DFT results

PBEsol run on CaSO4 (F-43m), +1% uniaxial strain along [001] finished: average volume per atom = 25.2 Å³ per atom [expt.: unstrained CaSO4 (Cmcm): volume 12.72 Å³/atom (diffraction)]